WMoO6 [Amm2] was studied in DFT-r2SCAN, where its calculated electronic band gap equals 1.85 eV. Within DFT-PBE, hexagonal La2O3 [P-3m1] (+3% biaxial strain in the (0001) plane) is found to have a mean atomic volume of 17.0 A^3/atom. Experimentally, unstrained La2O3 (Ia-3) has a volume of 18.62 Å³/atom (diffraction). Within PET-OMAD-S (machine-learned potential), In3GaAs4 [P-43m] is found to have a VRH shear modulus G of 26.94 GPa, a modulus of elasticity (Hill average) of 69.60 GPa, a second-order elastic constant C11 of 79.20 GPa, a second-order elastic constant C12 of 43.92 GPa, a second-order elastic constant C44 of 35.79 GPa and a Poisson's ratio (Voigt–Reuss–Hill average) of 0.292. Within PET-OMAD-S (machine-learned potential), CdGeN2 [R3m] is found to have a bulk modulus of 127 GPa. Within DFT-PBEsol, LuZr [Cm] (-1.6% uniaxial strain along [010]) is found to have a longest Zr bond length in the first coordination shell of 3.372 Å and a mean transverse strain ε_trans of 0.354 %. TiSiC2 [P-4m2] was studied in DFT-PBE, where its bulk modulus equals 180 GPa. Cs2Nb2I3Br3 [Amm2] was studied in SevenNet-l3i5 (machine-learned potential), where its enthalpy of formation equals -1.06 eV/atom. RbScO2 [P63/mmc] (-4.5% biaxial strain in the (0001) plane, other dimensions held) was studied in DFT-r2SCAN, where its mh* (harmonic average over directions) equals 1.267 m_0, its strain energy equals 60.58 meV/atom and its mean in-plane stress σ∥ (positive = tensile) equals -16.29 GPa. InSbSe3 [R3m] (at 8 GPa) was studied in DFT-r2SCAN, where its cell parameter a equals 3.943 Å, its unit-cell parameter c equals 25.13 Å, its D_calc equals 6.970 g/cm^3 and its average nearest-neighbor distance equals 2.714 Å. In the lab, InSbSe3 (α, orthorhombic) at ambient pressure shows a density of 6.16 g/cm³. Cs2AuCuO2 [C2/m] was studied in MACE-MPA-0 (machine-learned potential), where its enthalpy of formation equals -1.00 eV/atom. Within DFT-PBE, ordered In0.75Al0.25As [R3m] (-1.5% biaxial strain in the (0001) plane) is found to have a mean atomic volume of 27.4 A^3/atom. Within DFT-PBEsol, BiAlO3 [P4mm] is found to have a D_calc of 8.077 g/cm^3, an average nearest-neighbor distance of 1.933 Å, a cell parameter a of 3.631 Å, a unit-cell parameter c of 4.429 Å and a shortest distance between bismuth and a neighbouring atom of 2.333 Å. In the lab, BiAlO3 (perovskite, R3c) shows a density of 8.201 g/cm³ (from unit-cell volume). CdNiO2 [R-3m] (+2.4% biaxial strain in the (0001) plane, other dimensions held) was studied in LDA (VWN)+U, where its largest on-site spin moment equals 1.765 μB. Within DFT-PBE, B32 LiIn (on the lattice of LiCd) is found to have an average nearest-neighbor distance of 2.909 Å and an In-site bond length averaged over the 8 nearest neighbours of 2.909 Å. A nanosheet of SbNbC2 was studied in DFT-PBEsol, where its average nearest-neighbor distance equals 2.083 Å, its thickness t measured between outermost atomic centres equals 3.641 Å, its cell parameter a equals 3.375 Å and its Nb-site bond length averaged over the 4 nearest neighbours equals 2.036 Å. Within DFT-PBEsol, NaNbO3 [R3m] (+6.75% shear strain between [1-100] and [11-20]) (remark: doubtful: the cells may differ in a second way, such as a distortion that only some of them made, so their differences needn't come from the stated change) is found to have a calculated Eg^dir of 2.902 eV. When unstrained NaNbO3 (Pbcm) is measured, the smallest direct gap is 4.45 eV (295 K, spectroscopic ellipsometry). Heusler Co2MnGa [Fm-3m] was studied in DFT-PBEsol, where its mean atomic volume equals 11.3 A^3/atom. Within DFT-PBE, delafossite CuTaN2 [R-3m] (+1.6% biaxial strain in the (10-10) plane) is found to have a mh* (harmonic average over directions) of 0.344 m_0, a strain energy of 8.446 meV/atom and a mean in-plane stress σ∥ (positive = tensile) of 7.066 GPa. Within MACE-MPA-0 (machine-learned potential), TiMoSi4 [F222] (+1% uniaxial strain along [100]) is found to have a mean atomic volume of 13.8 A^3/atom. Within DFT (LDA), ordered Si0.5Ge0.5 [P-6m2] (+0.8% biaxial strain in the (0001) plane) is found to have a calculated electronic band gap of 0.27 eV. When Si0.5Ge0.5 (alloy, amorphous) is measured, the optical gap is 1.45 eV (film, hydrogenated a-Si,Ge:H, about 50 at.% Ge, glow discharge, Tauc plot). RuSi [F-43m] was studied in HSE06@PBE, where its calculated electronic band gap equals 0.40 eV. When RuSi (P213) is measured, the band gap is 0.26 eV (electrical transport). Within PET-MAD-S 1.6 (machine-learned potential), Ge3Si7 [Cm] (+2% biaxial strain in the (100) plane) is found to have a mean atomic volume of 21.5 A^3/atom. brookite TiO2 [Pbca] (+1% biaxial strain in the (001) plane, other dimensions held) was studied in RPBE, where its mh* (harmonic average over directions) equals 1.546 m_0. As measured, unstrained TiO2 (anatase, I41/amd) has a hole mass of 0.8 m_e. B4 MgO was studied in rVV10, where its enthalpy of formation equals -2.85 eV/atom. Measurements on MgO (fcc, Fm-3m) find a formation enthalpy of -143.84 kcal/mol (298 K). Within DFT-PBEsol, Ga2S2Te [I41md] (+2.4% biaxial strain in the (001) plane, other dimensions held) is found to have a calculated Eg^dir of 2.088 eV. Within DFT-r2SCAN, Ca3SnI8 [P3m1] (remark: doubtful: it includes the strain energy of another functional's geometry) is found to have an enthalpy of formation of -1.68 eV/atom. KCd4P3 [R-3m] (-1.5% biaxial strain in the (0001) plane) was studied in DFT-PBEsol, where its strain energy equals 4.114 meV/atom and its mean in-plane stress σ∥ (positive = tensile) equals -1.919 GPa. Within DFT-PBEsol, CuAu-ordered In0.5Ga0.5P [P-4m2] is found to have a bulk modulus of 75 GPa. Within DFT-PBE, β-Si3N4 (at 9 GPa) is found to have a mean atomic volume of 10.3 A^3/atom. In experiments on Si3N4 (P63/m) at ambient pressure, the volume is 10.42 Å³/atom (diffraction). MnZnSb2O7 [C2] (+1.6% uniaxial strain along [010]) was studied in DFT-r2SCAN, where its largest on-site spin moment equals 4.539 μB, its strain energy equals 0.307 meV/atom and its axial stress under uniaxial loading (tensile positive) equals 0.579 GPa. Within SevenNet-l3i5+D3(BJ) (machine-learned potential), HO [P4_12_12] is found to have a VRH shear modulus G of 12.35 GPa, a modulus of elasticity (Hill average) of 29.83 GPa, a second-order elastic constant C11 of 76.65 GPa, a second-order elastic constant C12 of 17.61 GPa, a second-order elastic constant C13 of 9.76 GPa and a second-order elastic constant C33 of 7.96 GPa. ZnCdTa2O7 [Imma] was studied in DFT-PBE, where its calculated electronic band gap equals 1.93 eV.